{"compound": "Ni₂LaAs₂", "space_group": "I4/mmm", "system": "biaxially strained by +1.5% in the (001) plane, cell otherwise fixed", "method": "DFT-r2SCAN", "near-Fermi-level density of states (DOS, window half-width ≈ 0.2 eV) [states/eV per atom]": 0.512, "strain energy E_s [meV/atom]": 6.171, "mean in-plane stress σ_∥ (positive = tensile) [GPa]": 3.577}
{"compound": "LiNbO2", "space_group": "R3m", "method": "GW (G₀W₀@HSE06)", "calculated band gap [eV]": 2.7}
{"compound": "Ga₂Cs₂SeTe₃", "space_group": "C2", "method": "SevenNet-l3i5 (machine-learned potential)", "lowest zone-center optical phonon frequency (negative if imaginary) [cm-1]": 28.52}
{"compound": "SrLaCdIn", "space_group": "F-43m", "method": "DFT-PBEsol", "ΔE_f [eV per atom]": -0.4}
{"compound": "In₆Ir", "space_group": "P4/mmm", "system": "biaxially strained by -3% in the (001) plane", "method": "DFT (LDA)", "near-Fermi-level density of states (DOS, window half-width ≈ 0.2 eV) [states/eV per atom]": 0.469}
{"compound": "TlNa₂KBrCl₃", "space_group": "Pm", "method": "DFT-r2SCAN", "atomic volume [Å^3/atom]": 28}
{"compound": "Hf2TaSe4Te2", "space_group": "P3m1", "method": "r2SCAN+D3(BJ)", "lowest zone-center optical phonon frequency (negative if imaginary) [cm-1]": 17.75}
{"compound": "In₂AlAs₂Bi", "space_group": "Cm", "method": "PET-OMat-S (machine-learned potential)", "lowest zone-center optical phonon frequency (negative if imaginary) [cm-1]": 36.76, "orientation-averaged phonon thermal conductivity at 300 K [W/mK]": 4.216, "average lattice thermal conductivity of the isotopically pure crystal at 300 K [W/mK]": 4.218}
{"compound": "WZnN₂", "space_group": "P6₃mc", "method": "DFT-PBEsol", "atomic volume [Å^3/atom]": 10}
{"compound": "Al₂Ga₂As₃Sb", "space_group": "C2", "system": "biaxially strained by -1% in the (001) plane", "method": "GFN1-xTB (tight binding)", "strain energy E_s [meV/atom]": 1.296, "mean in-plane stress σ_∥ (positive = tensile) [GPa]": -0.867}
{"compound": "ScRu3C", "space_group": "Pm-3m", "method": "SOGGA", "near-Fermi-level density of states (DOS, window half-width ≈ 0.2 eV) [states/eV per atom]": 0.728}
{"compound": "ZrY₂Mg₃", "space_group": "P4/mmm", "method": "mBEEF", "calculated band gap [eV]": 0.0}
{"compound": "CaHfO₃ (calcium hafnate)", "space_group": "R3c", "method": "DFT-HSE06", "ρ_calc [g/cc]": 6.790, "mean NN distance [angstrom]": 2.102, "cell length a [angstrom]": 5.627, "average nearest-neighbor distance at the 6-coordinate Hf site [angstrom]": 2.090}
{"compound": "Ge₃PO₄F₃", "space_group": "P1", "method": "DSH", "calculated band gap [eV]": 7.1}
{"compound": "Mn₂ZrO₆", "space_group": "P-31m", "method": "SCAN+rVV10", "remark": "not the ground state", "largest on-site spin moment [μB]": 2.697}
{"compound": "1T-tantalum diselenide", "system": "uniaxial strain ε = +1.6% along [11-20]", "method": "rev-vdW-DF2", "atomic volume [Å^3/atom]": 22, "experiment": "unstrained TaSe2 (P63/mmc): volume = 21.75 Å³/atom (diffraction)"}
{"compound": "RuVGe", "space_group": "P-6m2", "method": "DFT-PBEsol", "c13 [GPa]": 78.01, "c33 [GPa]": 398.7, "c44 [GPa]": 43.45, "direction-averaged Drude plasma frequency [eV]": 5.180, "intraband plasma frequency ω_p (E ∥ ab) [eV]": 4.660, "c-axis Drude plasma frequency [eV]": 6.087}
{"compound": "La3AlO", "space_group": "P4/mmm", "method": "DFT-HSE06", "calculated band gap [eV]": 0.0}
{"compound": "Cu₂Ni₃Co", "space_group": "P3m1", "method": "DFT-PBEsol", "remark": "without LO-TO splitting", "highest Γ-point phonon frequency [cm-1]": 302}
{"compound": "AlZnAsSe", "space_group": "R3m", "method": "DFT-PBEsol", "effective mass of electrons [m_0]": 0.11}
{"compound": "GeS₂ (germanium(IV) sulfide)", "space_group": "Fdd2", "system": "[001]–[010] shear strain: +1.5%", "method": "DFT-r2SCAN", "low-frequency dielectric constant": 6}
{"compound": "SrZnO₂ (strontium zinc oxide)", "space_group": "Pnma", "method": "AM05", "calculated smallest direct gap [eV]": 2.177, "experiment": "SrZnO2 (Pnma): band gap = 3.95 eV (nanostructure, optical absorption edge)"}
{"compound": "Ti2SiC", "space_group": "P4/mmm", "method": "DFT-r2SCAN", "near-Fermi-level density of states (DOS, window half-width ≈ 0.4 eV) [states/eV per atom]": 0.211, "maximum zone-centre phonon frequency ω_max of the modelled cell [cm-1]": 540.9}
{"compound": "ordered Sr₀.₅Ca₀.₅Cl₂", "space_group": "Cmmm", "method": "evGW@r2SCAN", "calculated smallest direct gap [eV]": 9.476}